How well do first-principles methods describe DyCoSn (Pnma)?

### Volume
| source | value | notes |
|---|---|---|
| expt. | 20.26 Å³/atom | diffraction |
| r2SCAN meta-GGA | 20.86 Å³/atom | calculated |
| r2SCAN+rVV10 | 20.52 Å³/atom | calculated |
| DFT (PBE) | 20.36 Å³/atom | calculated |
| DFT (PBEsol) | 19.35 Å³/atom | calculated |